Simulation summary

In the lab, unstrained Ge3 Ti5 (P63/mcm) shows a volume of 16.06 Å³/atom (diffraction). Ge3 Ti5 [P6<sub>3</sub>/mcm] (-3% uniaxial strain along [1-100]) was studied in PET-OMAD-S (machine-learned potential), where its atomic volume equals 15.5 Å^3/atom.

Gd1 Pb1 Zn1 [P6<sub>3</sub>/mmc] was studied in SevenNet-l3i5 (machine-learned potential) (remark: doubtful: it relaxed to a cell whose proportions differ from the given one's by over 8%), where its atomic volume equals 25.1 Å^3/atom.

KLaTi2O6 [Pmm2] (-2.4% uniaxial strain along [001]) was studied in PBE, where its atomic volume equals 12.2 Å^3/atom.

Ga2 In6 S3 Se5 [P3m1] (+3% uniaxial strain along [1-100]) was studied in PBE+D3(BJ), where its atomic volume equals 27.2 Å^3/atom.

Within LAK, ordered Si<sub>0.5</sub>Ge<sub>0.5</sub> [P3m1] (+3.6% biaxial strain in the (0001) plane) is found to have an atomic volume of 23.5 Å^3/atom.

Ga1 In1 Te3 [P6<sub>3</sub>/mmc] was studied in MACE-MPA-0 (machine-learned potential), where its atomic volume equals 32.7 Å^3/atom.

ε-tungsten semicarbide (-0.75% biaxial strain in the (0001) plane) was studied in r²SCAN, where its atomic volume equals 12.4 Å^3/atom.

Within PET-OMat-S+D3(BJ) (machine-learned potential), ordered Mg<sub>0.75</sub>Zn<sub>0.25</sub>O [R-3m] is found to have an atomic volume of 9.5 Å^3/atom.